First-principles data

Formula	Symmetry	System	experiment	Theory	Volume [Å³/atom]
Hf3S5Te	P3m1	+3.6% biaxial strain in the (0001) plane	-	BEEF-vdW	26.9
GeMg₂O₄	No. 122	-	GeMg2O4 (Fd-3m): volume 10.01 Å³/atom (diffraction)	DFT-r2SCAN	12.1
CoPSe	No. 14	under 3 GPa pressure	-	DFT-PBEsol	14.2
Hg₂SSe₃Zn₂	No. 156	(0001) in-plane biaxial strain of +1.6%	-	PET-MAD-S 1.6 (machine-learned potential)	25.7
HP1-S₂Si	No. 14	uniaxial [001] strain of -1.2%	unstrained S2Si (I-42d): volume 21.34 Å³/atom (diffraction)	rev-vdW-DF2	22.5
Hg₄N₁₂P₆S	No. 217	-	-	DFT-HSE06	13.4
C₁₀H₈N₂S₂	No. 14	under 1.5 GPa pressure	C10H8N2S2 (P21/c) at ambient pressure: volume 10.94 Å³/atom (153 K, diffraction)	r2SCAN+rVV10	9.6
BaBiK	No. 216	-	-	PET-MAD-S 1.6+D3(BJ) (machine-learned potential)	47.8
CaLaPt2Ni6B2	P6/mmm	-	-	DFT-PBEsol	13.2
C₄Ca₃Co	No. 12	-	-	DFT-PBEsol	14.9
Ag₂Ga₂S₅Zn	No. 8	-	-	PET-MAD-S 1.6 (machine-learned potential)	21.1
K2TeBr6	I4/m	-	K2TeBr6 (Fm-3m): volume 34.47 Å³/atom (diffraction)	DFT-PBEsol	33.0